DFT results

With HSE06, we obtain for MoNb$_{2}$S$_{6}$ (R-3, rhombohedral) a computed electronic band gap of 0.00 eV.
With MACE-MPA-0 (machine-learned potential), we obtain for LaTaNi$_{2}$Ge$_{2}$ (P-3m1, trigonal) a shear modulus (VRH average) of 59.03 GPa, a polycrystalline Young's modulus (Hill) of 151.3 GPa, a c$_{11}$ of 226.8 GPa, a c$_{12}$ of 88.38 GPa, a c$_{13}$ of 68.34 GPa and a c$_{33}$ of 156.7 GPa.
Calculations on HfTe (Pnma, orthorhombic) with HSE06 yield an atomic volume of 23.7 Å³ per atom.
Calculations on HfPdGa (P-6m2) with WC yield an atomic volume of 16.7 Å³ per atom. When HfPdGa (P-62c) is measured, the volume is 16.99 Å³/atom (293 K, diffraction).
Calculations on MgZrRhIn (F-43m, cubic) with PBEsol yield an atomic volume of 18.2 Å³ per atom.
With SevenNet-l3i5 (machine-learned potential), we obtain for GdYIr$_{3}$Ga (R3m, rhombohedral) an atomic volume of 18.3 Å³ per atom.
With r²SCAN, we obtain for Ca$_{2}$HgZnSe$_{4}$ (R3m, rhombohedral) (using the Ca$_{2}$HgZnS$_{4}$ cell parameters) (remark: without LO-TO splitting) a maximum zone-center phonon frequency (no LO-TO splitting) of 313 cm-1.
With HSE06, we obtain for Co$_{2}$AgSn$_{4}$ (R-3m, rhombohedral) (remark: without LO-TO splitting) a maximum zone-center phonon frequency (no LO-TO splitting) of 218 cm-1.
Calculations on TiTe (I4$_{1}$md, tetragonal) with r²SCAN (remark: without LO-TO splitting) yield a maximum zone-center phonon frequency (no LO-TO splitting) of 246 cm-1.
Calculations on cubic Laves phase TiCr$_{2}$ (under uniaxial strain of +1% in the [111] direction) with PET-OMat-S (machine-learned potential) yield an atomic volume of 13.5 Å³ per atom. As measured, unstrained TiCr2 (P63/mmc) has a volume of 14.05 Å³/atom (diffraction).
With PBEsol, we obtain for SrYInSnO$_{6}$ (R3, rhombohedral) a total (electronic + ionic) dielectric constant of 13.6.
Calculations on TaRu$_{2}$ (P6$_{3}$/mmc, hexagonal) with PET-OMat-S (machine-learned potential) yield a formation energy from the elements of -0.16 eV/atom.